Simulation summary

Task: estimate the PBEsol result for HgMg<sub>2</sub>Te<sub>3</sub> (P3m1).
Answer: hole effective mass (harmonic mean over directions) 0.148 m0, arithmetic mean of the Voigt and Reuss shear moduli 12.31 GPa, VRH Young's modulus 33.34 GPa, single-crystal elastic constant C11 59.34 GPa and single-crystal elastic constant C12 30.65 GPa

Task: estimate the HSE03 result for CsCoCl3 (P63/mmc).
Answer: net magnetic moment μ 0.60 Bohr magnetons per atom

Task: estimate the PBE result for Al4SbAs3 (P-43m) (remark: without LO-TO splitting).
Answer: highest Γ-point phonon frequency 380 cm-1

Q: What does LDA give for HfZrVRe<sub>3</sub> (P6<sub>3</sub>mc) (+3% biaxial strain in the (0001) plane, other dimensions held)?
A: The density of states N(E) averaged over approximately E<sub>F</sub> ± 0.4 eV is 0.833 states/eV per atom.

Task: estimate the PBE result for ordered Cd<sub>0.5</sub>Zn<sub>0.5</sub>Te (P-4m2).
Answer: volume 32.2 Å^3/atom

Q: What does LDA give for Cs<sub>2</sub>CuCl<sub>4</sub> (I4/mmm)?
A: The density of states at the Fermi level is 0.490 states/eV per atom and the largest local spin magnetic moment μ<sub>spin</sub> is 0.000 Bohr magnetons.

Task: estimate the PBEsol result for Li4SnH4 (I4/m) (on the lattice of Li4VH4).
Answer: mean distance d<sub>avg</sub> of the 4 nearest atoms from the Sn site 2.270 Å

Task: estimate the PBE result for ordered Mg<sub>0.8</sub>Hg<sub>0.2</sub>Te (Imm2) (remark: doubtful).
Answer: lattice parameter b 23.10 Å

Measurements on Mg0.5Zn0.5O (alloy, P63mc) find a band gap of 4.5 eV (film).
Q: What does GLLB-SC give for ordered Mg<sub>0.5</sub>Zn<sub>0.5</sub>O (P4/mmm)?
A: The computed electronic band gap is 3.48 eV.

Q: What does LDA give for ordered In<sub>0.5</sub>Ga<sub>0.5</sub>S (P-3m1)?
A: The hole effective mass (harmonic mean over directions) is 0.259 m0.

Q: What does r2SCAN give for TiSe (P6<sub>3</sub>/mmc)?
A: The density of states N(E) averaged over approximately E<sub>F</sub> ± 0.2 eV is 0.528 states/eV per atom.

Task: estimate the r2SCAN result for LaTeCl (P4/nmm) (-2.4% uniaxial strain along [110]).
Answer: computed electronic band gap 0.93 eV

Task: estimate the PBE result for InGa<sub>5</sub>P<sub>3</sub>As<sub>3</sub> (P3m1) (at 4.5 GPa).
Answer: ΔV/V -5.834 %

Measurements on Si (Fd-3m) find a bulk modulus of 99.2 GPa.
Q: What does SevenNet-0 (machine-learned potential) give for diamond cubic Si?
A: The incompressibility is 98 GPa.

Task: estimate the LDA result for Ca<sub>2</sub>RuO<sub>4</sub> (Cmce) (+2% biaxial strain in the (001) plane).
Answer: computed electronic band gap 0.00 eV

Task: estimate the PBE result for wurtzite AlSb (+0.5% biaxial strain in the (0001) plane).
Answer: E(ε) − E(0) 0.504 meV per atom and average of the two in-plane principal stresses (tension taken as positive) 0.558 GPa

Task: estimate the PBE result for YScAlN<sub>3</sub> (C2/m).
Answer: minimum first-shell distance around Y 2.314 Å and first-shell Y bond distance (max.) 2.517 Å

Task: estimate the PBE+D3(BJ) result for TiPtS<sub>4</sub> (P2/m).
Answer: enthalpy of formation -0.85 eV per atom

Q: What does HSE06@PBE give for LaB<sub>2</sub>O<sub>4</sub>Cl (P-1) (at 4 GPa)?
A: The computed electronic band gap is 7.68 eV.

Q: What does LDA give for BiSbSe<sub>3</sub> (Pnma)?
A: The computed minimum direct band gap is 0.843 eV.

Task: estimate the PBE result for Li2VO3 (Cc) (remark: without LO-TO splitting).
Answer: highest Γ-point phonon frequency 596 cm-1

Q: What does LDA give for Sr₂RuSnO₆ (No. 225) (remark: doubtful: it includes the strain energy of another functional's geometry)?
A: The enthalpy of formation is -2.34 eV per atom.

Q: What does rigid-ion Morse (force field) give for GeSi<sub>2</sub>O<sub>6</sub> (C2) (+2% uniaxial strain along [001], other dimensions held) (remark: without LO-TO splitting)?
A: The highest Γ-point phonon frequency is 1052 cm-1.

Task: estimate the PBEsol result for a nanosheet of GaTe (-0.5% biaxial strain in its plane).
Answer: ionization potential 4.97 eV